CrNb8Mo3O32 (space group P1) / r2SCAN / computed band gap Eg: 1.7 eV
Li3Mn(IO3)6 (space group P-1) / HSE06 / computed band gap Eg: 2.9 eV
Ca5DyFeTi5Si6O30 (space group P1) / r2SCAN+U (remark: 4f levels left out) / computed band gap Eg: 2.8 eV
Y2O2Se (space group P-3m1) / HSE06 / computed band gap Eg: 3.2 eV
MgP2 (space group Pna21) / GW (G0W0 from r2SCAN) / computed band gap Eg: 2.3 eV
CaSnGeO5 (space group P-1) / HSE06 / computed band gap Eg: 4.5 eV
Pb9Ti7O32 (space group Fmm2), no spin / HSE06 / computed band gap Eg: 2.4 eV
AgBSe2 (space group I-42d) / HSE06 / computed band gap Eg: 2.6 eV
FeSbS (space group P2_1/c) / HSE06 / computed band gap Eg: 1.3 eV
GaAl3Sb4 (space group P-43m) / G0W0 with spin-orbit coupling / computed band gap Eg: 1.1 eV
Ag3CuTa8F48 (space group P-1) / HSE06 / computed band gap Eg: 3.1 eV
LiBiS2 (space group R-3m) / HSE06 / computed band gap Eg: 2.0 eV
YMgNi (space group Cmcm) / r2SCAN / computed band gap Eg: 0.0 eV
Ba3SnO5 (space group I4/mcm) / DD-RSH-CAM with spin-orbit coupling / computed band gap Eg: 4.3 eV
chalcopyrite AgGaTe2 / HSE06 / computed band gap Eg: 1.2 eV; vs experiment: band gap 1.32 eV
Ba4In6O13 (space group Iba2) / HSE06 / computed band gap Eg: 1.6 eV
thortveitite-type Mg2P2O7 / HSE06 / computed band gap Eg: 7.5 eV
La3YO6 (space group Ia-3) / DD-r2SCANH with spin-orbit coupling / computed band gap Eg: 5.5 eV
Hf2ZrN4 (space group Pnma) / G0W0 with spin-orbit coupling / computed band gap Eg: 0.6 eV
Bi3AlO6 (space group Cmc2_1) / HSE06 / computed band gap Eg: 3.7 eV
KNaCdO2 (space group C2/m) / r2SCAN / computed band gap Eg: 1.6 eV
Ag2MgSiTe4 (space group I-4) / r2SCAN+rVV10 / computed band gap Eg: 1.3 eV
Pb16Zn4HfTi3Nb8O48 (space group Cm) / HSE06 / computed band gap Eg: 2.8 eV
MgZnTe2 (space group P3m1) / HSE06 / computed band gap Eg: 2.2 eV
ordered Mg1.5Zn1.5Ga4 (space group Immm) / r2SCAN / computed band gap Eg: 0.0 eV
C2H4O2SeS (space group Pc) / HSE06 / computed band gap Eg: 4.2 eV
ordered GaSe0.75S0.25 (space group P-6m2) / HSE06+D3 / computed band gap Eg: 1.8 eV
Sc3InS6 (space group C2/c) / HSE06 / computed band gap Eg: 2.2 eV
ordered AgGa0.5Al0.5S2 (space group I-4) / HSE06 / computed band gap Eg: 2.7 eV
SrIn2Te2Se2 (space group Cccm) / G0W0 with spin-orbit coupling / computed band gap Eg: 2.5 eV
Ag8PdGa7O16 (space group C2/m) / HSE06 / computed band gap Eg: 1.5 eV
BaCa7Ge16O40 (space group C2) / HSE06 / computed band gap Eg: 4.5 eV